With r2SCAN meta-GGA, we obtain for PbPuV2O8 (space group C2/m) a volume per atom of 16 Å3/atom.
With r²SCAN+rVV10, we obtain for SiP4H8 (space group P21/c) a volume per atom of 15 Å3/atom.
Calculations on LaRb3Sb2Te6 (space group C2/m) with r²SCAN+rVV10 yield a volume per atom of 38 Å3/atom.
With r²SCAN+rVV10, we obtain for Tl2RaO2 (space group R-3m) a volume per atom of 23 Å3/atom.
With r2SCAN meta-GGA, we obtain for Y2AuZn (space group P4/mmm) a volume per atom of 23 Å3/atom.
Calculations on Sn3Mg (space group P63/mmc) with r2SCAN meta-GGA yield a volume per atom of 26 Å3/atom.
Calculations on Rb2ThS3 (space group C2/m) with r²SCAN+rVV10 yield a volume per atom of 31 Å3/atom.
With r²SCAN+rVV10, we obtain for C10H15NO2 (space group P-1) a volume per atom of 8 Å3/atom.
With r²SCAN+rVV10, we obtain for Bi2CeK3Te6 (space group C2/m) a volume per atom of 37 Å3/atom.
With r²SCAN+rVV10, we obtain for NiSiSe3 (space group C2/m) a volume per atom of 23 Å3/atom.
Calculations on HgBiTlTe3 (space group Cmcm) with r²SCAN+rVV10 yield a volume per atom of 33 Å3/atom.
Calculations on PaCeBa2O6 (space group Fm-3m) with r2SCAN meta-GGA yield a volume per atom of 18 Å3/atom.
Calculations on In2Cd3Br8 (space group C2/m) with r²SCAN+rVV10 yield a volume per atom of 33 Å3/atom.
With r²SCAN+rVV10, we obtain for Sr4Ge2Bi5 (space group P2/m) a volume per atom of 32 Å3/atom.
With r²SCAN+rVV10, we obtain for Re2SeS3 (space group P-1) a volume per atom of 19 Å3/atom.
With r2SCAN meta-GGA, we obtain for Sn2PdZr6 (space group P-62m) a volume per atom of 22 Å3/atom.
Calculations on C18H22Cl4N10O3Re2 (space group C2/m) with r²SCAN+rVV10 yield a volume per atom of 11 Å3/atom.
With r²SCAN+rVV10, we obtain for C16H24AgKN4O12 (space group I4/m) a volume per atom of 9 Å3/atom. Measurements on it find a volume of 9.69 Å³/atom (100 K, diffraction).
Calculations on TiHoSi (space group P4/nmm) with r2SCAN meta-GGA yield a volume per atom of 20 Å3/atom.
With r2SCAN meta-GGA, we obtain for In2SrAs2O7 (space group R32) a volume per atom of 19 Å3/atom.
With r2SCAN meta-GGA, we obtain for Al5Sr3 (space group P63/mmc) a volume per atom of 26 Å3/atom.
Calculations on TlScSn2Cl8 (space group P-1) with r²SCAN+rVV10 yield a volume per atom of 27 Å3/atom.
Calculations on SrNiPd2In4 (space group R-3m) with r2SCAN meta-GGA yield a volume per atom of 22 Å3/atom.
Calculations on Y8PTe4S3 (space group R-3m) with r²SCAN+rVV10 yield a volume per atom of 25 Å3/atom.
With r2SCAN meta-GGA, we obtain for PdMg2 (space group I4/mcm) a volume per atom of 19 Å3/atom.
With r2SCAN meta-GGA, we obtain for IrAgLiF6 (space group C2/c) a volume per atom of 14 Å3/atom.
With r²SCAN+rVV10, we obtain for KLiGeCl4 (space group P21/m) a volume per atom of 25 Å3/atom.
With r2SCAN meta-GGA, we obtain for Ag2Ru2La7 (space group Cmmm) a volume per atom of 31 Å3/atom.
Calculations on Ni4La2GeSi3 (space group P-4m2) with r2SCAN meta-GGA yield a volume per atom of 16 Å3/atom.
Calculations on Ni3Rb2Se4 (space group Fddd) with r2SCAN meta-GGA yield a volume per atom of 25 Å3/atom.
Calculations on Na3Pu2ZrS6 (space group C2/m) with r2SCAN meta-GGA yield a volume per atom of 23 Å3/atom.
Calculations on SnMgTl2S4 (space group I-42m) with r²SCAN+rVV10 yield a volume per atom of 25 Å3/atom.